We ran r2SCAN meta-GGA on Ta3Al5 (space group Pmmm) and found that its EPC constant λ is 0.463 and its 300 K electron mean free path is 6.382 nm.
We ran MACE-MPA-0 (machine-learned potential) on Mg5Se2Te3 (space group I-4m2) and found that its average volume per atom is 31 Å³ per atom.
When scheelite-type YVO4 (space group I4_1/a) (-3% biaxial strain parallel to (100)) is calculated with DFT (PBEsol), the average volume per atom is 11 Å³ per atom. When unstrained YVO4 (I41/amd) is measured, the volume is 13.28 Å³/atom (diffraction).
We ran SevenNet-l3i5 (machine-learned potential) on BaSrScSbO6 (space group Cm) and found that its average volume per atom is 14 Å³ per atom.
We ran AM05 on Rb2GeAs2 (space group Ibam) and found that its hole effective mass mh* harmonically averaged over directions is 0.955 m₀.
We ran AM05 on InAlBAs3 (space group Cm) and found that its conduction-band effective mass is 0.32 m₀.
We ran rVV10 on VSnS2Se2 (space group P-3m1) and found that its average volume per atom is 22 Å³ per atom.
When SrCaN4 (space group C2) (+2% uniaxial deformation along [010]) is calculated with MACE-MPA-0 (machine-learned potential), the average volume per atom is 15 Å³ per atom.
We ran TM on Ba4SSe3 (space group P4/mmm) and found that its computed minimum direct band gap is 1.948 eV.
When AlIn3N2PAs (space group P1) (under uniaxial strain of -3% in the [001] direction, other dimensions fixed) is calculated with r2SCAN meta-GGA (remark: without LO-TO splitting), the highest-frequency Γ mode without LO–TO splitting is 689 cm⁻¹.
We ran DFT-LDA on NaBO2 (space group Cmc21) (-1.5% uniaxial strain along [010]) (remark: doubtful: it relaxed to a cell whose proportions differ from the given one's by over 8%) and found that its energy relative to the unstrained structure is 0.446 meV atom⁻¹ and its tension-positive uniaxial stress is -0.712 GPa.
We ran r2SCAN meta-GGA on Cr2InB (space group P6_3/mmc) (keeping the Cr2AlB lattice) and found that its density of states within about 0.2 eV of the Fermi energy is 0.485 states/eV per atom, its spin polarization near EF is 1.56 % and its largest local spin magnetic moment μ_spin is 0.602 μ_B.
We ran AM05 on TiTaWRu (space group P4mm) and found that its average volume per atom is 15 Å³ per atom.
We ran r2SCAN-L on YRh2NiB (space group P4/mmm) and found that its average volume per atom is 14 Å³ per atom.
We ran PBEsol+DMFT on NbGa (space group Cmcm) and found that its largest screened d-shell local moment in the paramagnetic phase is 0.083 μ_B, its largest instantaneous d-shell magnetic moment is 1.731 μ_B and its quasiparticle mass renormalisation is 1.106.
When HgTe (space group P4_2/mnm) (+1% biaxial strain parallel to (001)) is calculated with HSE06 hybrid DFT, the energy relative to the unstrained structure is 1.214 meV atom⁻¹ and the average in-plane stress (tensile positive) is 0.520 GPa.